ZrPd24Sr7O32 (space group Im-3) by r2SCAN meta-GGA => ΔH_f -1.33 eV/atom
Zr8GeSi7O32 (space group I-4) by PBE0 => ΔH_f -3.15 eV/atom
Dy3Lu2Se7 (space group C2/m) by r2SCAN meta-GGA => ΔH_f -2.12 eV/atom
Cd3SrO4 (space group Cmmm) by HSE06 hybrid DFT => ΔH_f -1.45 eV/atom
TmBa2Cl7 (space group P2_1/c) by r2SCAN+rVV10 => ΔH_f -2.91 eV/atom
Hg8Cd3RuTe12 (space group P1) by r2SCANh => ΔH_f -0.26 eV/atom
Sn4Rb3 (space group I-43m) by r2SCAN meta-GGA => ΔH_f -0.09 eV/atom
HfZr2N2H (space group P-3m1) by r2SCAN+rVV10 => ΔH_f -1.51 eV/atom
La5AsS4 (space group C2/m) by r2SCAN+rVV10 => ΔH_f -2.35 eV/atom
YGd3O6 (space group Ia-3) by r2SCAN+rVV10 => ΔH_f -3.81 eV/atom
Cr2FeTe4 (space group C2/m) by r2SCAN meta-GGA => ΔH_f -0.31 eV/atom
V9Ta4 (space group R-3m) by r2SCAN meta-GGA => ΔH_f -0.06 eV/atom
ThOs2SiC (space group Cmcm) by r2SCAN+rVV10 => ΔH_f -0.58 eV/atom
NbYGe (space group P4/nmm) by r2SCAN meta-GGA => ΔH_f -0.76 eV/atom
Cu27Se20 (space group R3m) by r2SCAN+rVV10 => ΔH_f -0.13 eV/atom
tungsten tetraboride (WB4) (space group P6_3/mmc) by r2SCAN meta-GGA => ΔH_f -0.24 eV/atom
BaCdPF (space group P4/nmm) by HSE06+D3 => ΔH_f -2.02 eV/atom
ZnIr4Sc3 (space group P4/mmm) by DFT-LDA => ΔH_f -0.85 eV/atom
sodium trititanate (Na2Ti3O7) (space group P2_1/m) by HSE06 hybrid DFT => ΔH_f -2.89 eV/atom; vs lab value: formation enthalpy = -3482 kJ/mol, or -3.007 eV/atom (298 K, Kubaschewski's thermochemical tables)
scheelite-type yttrium orthovanadate by B3LYP => ΔH_f -3.30 eV/atom
α-TiY2O5 by HSEsol => ΔH_f -3.69 eV/atom
CaRhBi (space group Pnma) by r2SCAN meta-GGA => ΔH_f -0.65 eV/atom
Ga3PdSr (space group Cmcm) by r2SCAN meta-GGA => ΔH_f -0.66 eV/atom
Sc4GeTe4 (space group C2/m) by r2SCAN+rVV10 => ΔH_f -1.34 eV/atom